First-principles data

At the HSE06@PBE level, KNO3 [R3m] (+1% biaxial strain in the (10-10) plane, other dimensions held) shows a computed direct band gap of 5.162 eV.
According to SOGGA, lithium niobite [P63/mmc, #194] (under biaxial strain of +1% in the (10-10) plane) has a computed direct band gap of 1.572 eV.
At the hybrid DFT (HSE06) level, LaBiCu2O2Te2 [P4mm, #99] shows a computed direct band gap of 0.758 eV.
According to DFT (PBEsol), Al5As2Sb3 [I-4m2, #119] (under biaxial strain of -2% in the (001) plane) has a computed direct band gap of 0.707 eV.
At the B1WC level, NaAlSbH [R3m] shows a computed direct band gap of 2.963 eV.
At the hybrid DFT (HSE06) level, Cd2Mg2SeS3 [C2, #5] shows a computed direct band gap of 2.987 eV.
According to hybrid DFT (HSE06), trisilver phosphate [I-42m, #121] has a computed direct band gap of 2.361 eV.
According to hybrid DFT (HSE06), Ga2Te3 [I41md] has a computed direct band gap of 1.890 eV.
According to HISS+SOC, Hg3SSeTe [Cm, #8] (cell parameters taken from Cd3SSeTe) (remark: doubtful: the gap is so narrow that the bands may be crossed or inverted) has a computed direct band gap of 0.075 eV.
At the hybrid DFT (HSE06) level, In2AlGaAs2Sb2 [Pm, #6] (under biaxial strain of -1.5% in the (001) plane) shows a computed direct band gap of 0.537 eV.
According to HSE06+D3(BJ), Mo2Se3Te [P-6m2, #187] has a computed direct band gap of 1.378 eV, a modulus of rigidity (Hill average) of 53.36 GPa, an E_VRH of 126.6 GPa, a second-order elastic constant C11 of 206.2 GPa, a second-order elastic constant C12 of 44.61 GPa and a second-order elastic constant C13 of 17.29 GPa. Experiment gives Mo2Se3Te (alloy, P63/mmc) an optical gap of 1.42 eV (1 layer, photoluminescence peak).
According to HISS, 3C-SiC [F-43m] has a computed direct band gap of 6.453 eV. When it is measured, the smallest direct gap is 6.0 eV (3C, 298 K).
At the hybrid DFT (HSE06) level, ScTaO4 [C2/c] shows a computed direct band gap of 5.575 eV.
According to revM06, LiAlC [F-43m, #216] has a computed direct band gap of 6.015 eV.
At the RS-DDH level, Al3As2Sb [P3m1] (+1% biaxial strain in the (0001) plane) shows a computed direct band gap of 1.222 eV.
According to DFT (LDA), SrMgAsBr [P4/nmm, #129] (cell parameters taken from BaMgAsBr) has a computed direct band gap of 1.104 eV.
At the HSEsol level, HfZrPtSe6 [P3m1] (+1.12% shear strain between [11-20] and [1-100]) shows a computed direct band gap of 1.337 eV.
According to HISS+SOC, Ba2HfS4 [I4/mmm] (-0.75% biaxial strain in the (001) plane) has a computed direct band gap of 2.123 eV.
According to rev-vdW-DF2, hafnium(IV) oxide [Pbcn, #60] (cell parameters taken from TiO2) has a computed direct band gap of 4.714 eV. As measured, unstrained HfO2 (phase not stated) has a smallest direct gap of 5.9 eV.
According to DFT (r2SCAN), In5GaP6 [P3m1] has a computed direct band gap of 0.837 eV.
At the hybrid DFT (HSE06) level, CaBi [P63/mmc] (+1.6% biaxial strain in the (0001) plane) (remark: doubtful: the k-points may have missed a band edge, or a crossing of bands) shows a computed direct band gap of 0.500 eV.
According to rev-vdW-DF2, boron monoselenide [R-3m, #166] (+1.6% biaxial strain parallel to (0001), zero out-of-plane strain) (remark: doubtful: a control may not isolate what it is meant to, or may not be quite as described) has a computed direct band gap of 2.679 eV.
At the evGW0@r²SCAN level, ScAlN2 [P-4m2, #115] shows a computed direct band gap of 4.555 eV.
According to DFT (PBEsol), K3HCl2 [P-3m1, #164] (+1.5% strain applied along the [11-20] axis) has a computed direct band gap of 4.104 eV.